First-principles data

- CuZnSi (F-43m): hybrid DFT (HSE06) (remark: doubtful: it includes the strain energy of another functional's geometry) E_f 0.13 eV atom⁻¹
- CaPdNiP2 (I-4m2), +3.6% uniaxial strain along [001]: hybrid DFT (HSE06) computed Eg 0.00 eV
- Pd4Li4Ge (I4/mmm): DFT (r2SCAN) E_f -0.47 eV atom⁻¹
- MnAg2GeS4 (I-4): DFT-PBEsol magnetic moment per atom 0.00 μ_B/atom
- zinc telluride (ZnTe): mTASK computed smallest direct gap 2.656 eV; vs experimental value: band gap = 2.26 eV (cubic, 300 K)
- cupric oxide (CuO) (P42/mmc), keeping the PdO lattice: DFT (r2SCAN) average nearest-neighbor distance ⟨dNN⟩ 2.034 Å, Cu-site bond length averaged over the 4 nearest neighbours 2.034 Å
- lead telluride (PbTe) (P63/mmc), under biaxial strain of +2.4% in the (11-20) plane: rev-vdW-DF2 computed Eg 0.00 eV; vs experimental value: unstrained PbTe (rock salt, Fm-3m): band gap = 0.19 eV (4 K, earlier experiment)
- SbNbO4 (P21/c): SevenNet-l3i5+D3(BJ) (machine-learned potential) V/N 13.9 Å³/atom; vs experimental value: SbNbO4 (Pna21): volume = 13.47 Å³/atom (diffraction)
- hexagonal lanthanum oxide (P-3m1): DFT (r2SCAN) lowest q = 0 optical phonon frequency ν_opt (minus sign if imaginary) 102.2 cm-1, average ε∞ 4.450, n∞ (orientational average) 2.110, birefringence Δn (ne − no) -0.028; vs experimental value: electronic permittivity = 4 (from refractive index squared), refractive index = 2.03 (at 589 nm, only one index listed)
- ScInAu2O6 (P2/m): DFT (r2SCAN) In-site bond length averaged over the 4 nearest neighbours 2.087 Å
- Ag2Na2Cl3Br (P4/mmm): vdW-DF-cx E_f -1.37 eV atom⁻¹
- titanite-type CaGe2O5 (C2/c), under biaxial strain of +2% in the (001) plane: DFT (LDA) computed Eg 2.50 eV